Simulation summary

r2SCAN+rVV10 run on Cl6 Li2 Ti1 (P-31m, #162) finished: pressure dependence of the mean index of refraction d⟨n⟩/dP = 25.50 10⁻³ per GPa, stress-optical constant C_max = 11.25 per TPa, maximum M_2 (longitudinal acoustic mode) = 17.93 10⁻¹⁵ s³/kg, max. Brillouin FOM (n⁷p²/ρv) = 951 10⁻⁹ m² s/kg
DFT-PBEsol run on C1 Cl1 Sc2 (P6_3/mmc, #194) finished: e-ph-limited resistivity at 300 K, minimised over current direction = 19.43 μΩ cm, resistivity anisotropy ρ_max/ρ_min = 13.71, resistivity due to phonon scattering at 77 K, calculated with Ziman's formula = 1.88 μΩ cm, phonon-limited TCR at 300 K = 0.444 % per K, τ_Drude(300 K) = 14.8 fs, plasma frequency (PBEsol) = 3.43 eV
r2SCAN+rVV10 with independent particles and r2SCAN+rVV10's gap, where absorption reaches 1 per μm run on Cs1 Sc1 Se2 (R-3m, #166), gap: own, wavelength: 589, thickness: 500 (remark: by direct transitions alone, 0.78 eV above the indirect gap) finished: photon energy at which the absorption coefficient reaches 1 μm⁻¹ = 2.39 eV
linear response in PBEsol run on Ba2 O1 Rb1 (Cmme, #67) finished: electron-phonon coupling parameter λ_el-ph = 0.15
r2SCAN+rVV10 run on hexagonal antiperovskite LiBa3N finished: ρ = 3.59 g/cm3, crystal binding energy relative to isolated atoms = 3.02 eV/atom, N(E_F) = 0.60 per eV per atom
r2SCAN+rVV10 run on cubic caesium silver bismuth chloride finished: volume per atom = 30.8 Å³ per atom; vs measured: volume 31.43 Å³/atom (293 K, diffraction)
r2SCAN+rVV10 run on Bi5 K1 Ti3 (P6/mmm, #191) finished: ρ = 7.75 g/cm3, E_compound − E_competing phases = -10 meV per atom, crystal binding energy relative to isolated atoms = 3.48 eV/atom, N(E_F) = 0.54 per eV per atom
DFT (r2SCAN) run on Li2 Pd1 Pt1 (P-3m1, #164) finished: ρ = 9.61 g/cm3, E_compound − E_competing phases = 1 meV per atom, crystal binding energy relative to isolated atoms = 3.76 eV/atom, N(E_F) = 0.28 per eV per atom
DFT (r2SCAN) run on SrCN2 (I4/mcm) finished: frequency shift per unit pressure of the highest Gamma-point phonon = 6.35 cm⁻¹ per GPa, Grüneisen constant of the highest-wavenumber vibration at the Brillouin zone centre = 0.23, pressure coefficient of the highest-frequency Raman mode = 3.43 cm⁻¹ per GPa, minimum Grüneisen parameter of zone-center modes above 50 cm⁻¹ = -0.01, hydrostatic bulk modulus = 72 GPa
DFT (r2SCAN) run on Bi1 Li1 O2 (P2/c, #13) finished: ΔE_f = -1.60 eV/atom
DFT (r2SCAN) run on BaB2O4 (C2/c) finished: ε_inf = 2.66, frequency of the lowest-lying optic mode at the zone centre = 30 cm-1, highest Γ-point phonon frequency including LO–TO splitting = 1561 cm-1
hybrid DFT (HSE06) run on Cl2 O5 W2 (C2/m, #12) finished: computed smallest valence-to-conduction band separation at the same k-point = 3.36 eV
r2SCAN+rVV10 run on As1 Cs1 S4 Sr1 (Pnma, #62) finished: volume per atom = 29.2 Å³ per atom
DFT (r2SCAN) run on As2 Ti3 Zr1 (P4/mmm, #123) finished: ΔE_f = -1.00 eV/atom
isotropic Eliashberg theory in PBEsol run on GaAlB (P-3m1) finished: isotropic Eliashberg T_c = 3.9 K
DFT (r2SCAN) run on In1 Lu3 (Pm-3m, #221) finished: net magnetic moment μ = 0.00 μ_B/atom
the Bethe-Salpeter equation (on r2SCAN's bands) run on o-phosphoric anhydride, gap: G0W0 finished: lowest singlet exciton binding energy from the Bethe–Salpeter equation = 1.384 eV, energy of the first bright exciton relative to the lowest singlet exciton = 0.000 meV, E(first non-dark singlet) − E(S_1) = 0.000 meV, singlet–triplet energy gap ΔE_ST = 462.4 meV
DFT (r2SCAN) run on Br2 Cl1 Ga1 O6 (P2_1/m, #11) finished: ε_inf = 2.81, frequency of the lowest-lying optic mode at the zone centre = 50 cm-1, highest Γ-point phonon frequency including LO–TO splitting = 848 cm-1
DFT (r2SCAN) run on zinc orthoperiodate (Zn5I2O12) (R-3, #148) finished: ρ = 6.32 g/cm3, crystal binding energy relative to isolated atoms = 3.29 eV/atom
DD-r2SCANH with spin-orbit coupling run on La1 Na1 Se2 (R-3m, #166) finished: computed bandgap = 3.33 eV
DFT (r2SCAN) run on Lu1 N3 W1 (Pna2_1, #33) finished: ε_inf = 11.62
r2SCAN, from the optical spectrum run on Ac1 Sn4 (Cmmm, #65) finished: intraband plasma frequency = 5.36 eV
hybrid DFT (HSE06) run on β-dimagnesium diphosphate finished: computed bandgap = 7.49 eV
DFT-PBEsol run on gallium sesquioxide (Ga2O3) (Cc, #9) finished: volume per atom = 10.4 Å³ per atom; vs measured: Ga2O3 (C2/m): volume 10.44 Å³/atom (273 K, diffraction)